First-principles data

compound  symmetry  system  method  remark  result  measured
Hg2CdSeO6  P-1  Cl-on-O substitution (site 1 of 6), 1 out of 24  PBEsol+D3  -  net spin moment of the cell 1 μB; largest spin moment on one atom 0.213 μB  -
GaNiAg2F8  Cmmm  (010) facet, t_film = 11.1 Å  PBEsol  -  density of states within about 0.2 eV of the Fermi level 0.399 states/eV per atom; spin polarisation near the Fermi level -11.43 %; largest spin moment on one atom 1.242 μB  -
ordered Mg0.2Cd0.4Hg0.4Te  Imm2  -  LDA  doubtful: the gap is so narrow that the bands may be crossed or inverted  computed smallest direct gap 0.139 eV  -
IrLa6P2Se3  P-1  Te-on-Se substitution (site 2 of 2), 1 out of 9  r2SCAN+SOC  doubtful: it includes the strain energy of another functional's geometry  substitution energy 0.99 eV  -
MgYNi2Ga2  P-3m1  (10-10) surface, 7.2 Å film  vdW-DF2  -  work function 4.21 eV  -
AlCu2CaS4  I-42m  Ge-on-Al substitution, 1 out of 4  HSE06  -  density of states within about 0.4 eV of the Fermi level 0.282 states/eV per atom  -
MnS6F2  C2/m  -  r2SCAN+D3(BJ)  not the ground state  largest spin moment on one atom 4.397 μB  -
InCu3Se4  I-42m  (100) facet, t_film = 14.0 Å  r2SCAN+D4  -  work function 5.18 eV  -
ordered Sc0.25Ga0.25Al0.25In0.25N  Pm  -  PET-OMat-S+D3(BJ) (machine-learned potential)  -  formation energy -0.91 eV/atom  -
GaInS2Se  Cmc21  -  SCAN+rVV10  -  electron effective mass 0.21 m_e  -
TaW2Mo8  C2/m  (001) surface, 17.8 Å film  r2SCAN+SOC  -  density of states within about 0.2 eV of the Fermi level 0.602 states/eV per atom  -
GeSi6C  Amm2  neutral Si monovacancy (next to 1 C), 64 atoms/cell  r2SCAN+rVV10  -  density of states within about 0.4 eV of the Fermi level 0.126 states/eV per atom  -
WCa2SeO8  P2/c  -  r2SCAN  -  volume 12.8 Å³/atom  -
Al2Ti6P  P-62m  neutral Ti monovacancy (14-fold site), 54 atoms/cell  r2SCAN  -  largest shift of a host atom 0.131 Å  -
GaCo3Sc4  P4/mmm  -  PBEsol  -  volume 15.5 Å³/atom  -
MgCd4S5  R3m  -  HSE06  -  computed band gap 2.39 eV  -
SbN2Te2  P-1  neutral Sb monovacancy, 35-atom supercell, elemental reference states  rVV10  -  formation energy 0.10 eV  -
Sn2SrSe3  P-3m1  (10-10) facet, t_film = 7.4 Å  HSE06  doubtful: it includes the strain energy of another functional's geometry  surface energy 0.40 J/m2  -
SnCdS2  P63mc  (10-10) facet, t_film = 14.1 Å  HISS  doubtful: the cells may differ in a second way, such as a distortion that only some of them made, so their differences needn't come from the stated change  electron affinity 3.55 eV  -
ZnAgSc4  P4/mmm  (110) facet, t_film = 6.9 Å  mBEEF  doubtful: it includes the strain energy of another functional's geometry  surface energy 1.11 J/m2  -
FeCoNi3  Cmcm  (110) surface, 13.8 Å film  PBEsol  -  computed band gap 0.00 eV  -
Tl4InI5  Immm  -  r2SCAN  doubtful  electron effective mass 0.31 m_e  -
A15 Nb3Ga  Pm-3n  -  MS-PBEl  -  volume 17.1 Å³/atom  volume 17.21 Å³/atom (diffraction)
Pd9Cr2Sc  P4/mmm  neutral Pd monovacancy (site 1 of 4), 48-atom supercell, elemental reference states  PBEsol  not the ground state  formation energy 1.80 eV  -